Q: What does HSE06@PBE give for rutile magnesium difluoride (+1.5% shear strain between [001] and [110])?
A: The theoretical band gap is 9.3 eV.
In the lab, unstrained MgF2 (P42/mnm) shows a band gap of 12.4 eV (reflectance).

Task: estimate the DFT-LDA result for GaCoGe [F$\bar{4}$3m].
Answer: volume 14 Å³/atom

Q: What does DFT (PBEsol) give for Mg2ZnP2 [P3m1]?
A: The energy of formation is -0.5 eV/atom.

Task: estimate the r2SCAN meta-GGA result for chalcopyrite cadmium silicon diphosphide (+3.6% uniaxial strain along [110], other dimensions held).
Answer: static permittivity 13